Crystal, Symmetry, System, Method, Remark, Result, observed
AsGeSe, No. 12, -, TM, -, CBM effective mass 0.14 m_0, -
hafnium ruthenium germanide HfRuGe, No. 187, -, optB88-vdW, -, electronic density of states near the Fermi level (within about 0.4 eV) 0.691 states/eV per atom, -
Nb2SeTe2, No. 12, -, PBEsol, -, enthalpy of formation -0.63 eV/atom, -
rubidium potassium silver phosphide RbKAgP, No. 40, -, PET-OMat-S (machine-learned potential), -, cell volume per atom 31.0 A^3/atom, -
Mn5Fe, Cmmm, -, PBEsol, doubtful, density 8.651 g/cc; mean NN distance 2.434 Å; lattice parameter a 3.496 Å; b-axis lattice constant 10.57 Å; c lattice constant 3.435 Å; average nearest-neighbor distance around Fe (CN = 12) 2.447 Å, -
CdCu2GeS2Se2, No. 42, "SL with (m, n) = (1, 1)", HLE17, -, CBM effective mass 0.16 m_0, -
intermetallic V6MoFe, No. 200, -, r2SCAN, -, enthalpy of formation 0.02 eV/atom, -
F2SSc2Se, No. 11, "SL with (m, n) = (4, 4)", HSE06, -, CBM effective mass 0.45 m_0, -
intermetallic NbRuCoPt, No. 47, -, MACE-MPA-0 (machine-learned potential), -, cell volume per atom 14.4 A^3/atom, -
intermetallic CuPtAl3, No. 10, "SL with (m, n) = (1, 1)", r2SCAN+SOC, -, calculated band gap 0.00 eV, -
intermetallic V2FeRu, No. 51, "SL with (m, n) = (2, 2)", PBEsol, -, cell volume per atom 12.3 A^3/atom, -
intermetallic Y2FeAu, No. 123, -, LDA (VWN), doubtful, maximum local spin moment 0.000 μB, -
InBi, P4/nmm, -, BEEF-vdW, -, calculated band gap 0.00 eV, -
intermetallic VZnGa2, No. 119, -, PBEsol+DMFT, -, long-time d-shell moment in the paramagnet (maximum over sites) 0.467 μB; instantaneous d-shell moment (maximum over sites) 2.001 μB; mass enhancement m*/m 1.444, -
lutetium tantalum niobium oxide Lu2TaNbO8, No. 5, "SL with (m, n) = (1, 1)", HSE06, -, calculated band gap 5.34 eV, -
inverse Heusler Fe2GaNi, -, -, PBEsol, -, electronic density of states near the Fermi level (within about 0.4 eV) 0.698 states/eV per atom; spin polarization near E_F -27.18 %; maximum local spin moment 2.571 μB; magneto-crystalline anisotropy energy per atom (positive values indicate an easy axis) 0.000 meV per atom; MAE per unit volume (positive for easy-axis anisotropy) 0.000 MJ/m³; M_orb for the most magnetic atomic species 0.042 μB, -
niobium carbide Nb2C, No. 164, -, PBEsol, -, electronic density of states near the Fermi level (within about 0.4 eV) 0.526 states/eV per atom, -
intermetallic V5Ru, No. 65, -, HSE06, -, cell volume per atom 12.9 A^3/atom, -
alpha-Ta, -, -, EAM (force field), -, cell volume per atom 18.0 A^3/atom, volume 18.06 Å³/atom (diffraction)
intermetallic NbCu2, No. 227, -, SevenNet-l3i5 (machine-learned potential), -, cell volume per atom 13.8 A^3/atom, -
intermetallic Ni6MnBi, No. 166, "SL with (m, n) = (2, 2)", PBEsol, -, electronic density of states near the Fermi level (within about 0.4 eV) 0.979 states/eV per atom; spin polarization near E_F 5.52 %; maximum local spin moment 3.243 μB, -
scandium aluminum gallium nitride Sc2AlGaN4, No. 6, "SL with (m, n) = (3, 3)", TASK, doubtful, m_h* (harmonic average over directions) 1.615 m_0, -
ClI2Zr, No. 40, -, r2SCAN+D3(BJ), -, enthalpy of formation -1.60 eV/atom, -
copper aluminum gallium oxide Cu2AlGaO4, No. 13, "SL with (m, n) = (2, 2)", PBEsol, -, shear modulus (VRH average) 72.03 GPa; Young's modulus (Voigt–Reuss–Hill average) 189.9 GPa; Poisson's ratio (Voigt–Reuss–Hill average) 0.318; longitudinal sound velocity v_l (polycrystalline) 6.861 km/s; S-wave velocity of the polycrystalline material 3.542 km/s; θ_D from the mean sound velocity 540.8 K, -
orthorhombic KNbO3, -, -, evGW0@PBEsol, -, calculated band gap 4.02 eV, -
silver gold aluminum sulfide AgAuAl2S4, No. 156, "SL with (m, n) = (1, 1)", HSE06, -, enthalpy of formation -0.75 eV/atom, -
sodium strontium antimonide NaSrSb, No. 216, -, HSE06, -, cell volume per atom 37.1 A^3/atom, -
scandium zirconium titanium oxide Sc4ZrTiO2, No. 164, "SL with (m, n) = (2, 2)", TM, doubtful: it includes the strain energy of another functional's geometry, enthalpy of formation -1.51 eV/atom, -
ThSi2-type YSi2, I41/amd, -, HSE06, -, enthalpy of formation -0.57 eV/atom, -
Sr2La2LiCuS2Te4, Amm2, 1 + 1 superlattice, PBEsol, -, enthalpy of formation -1.51 eV/atom, -
NbWS4, R-3m, 1 + 1 superlattice, r2SCAN+D3(BJ), -, cell volume per atom 18.9 A^3/atom, -
At2Pb, -, two-dimensional crystal, SCAN+rVV10, -, calculated direct band gap 2.653 eV, -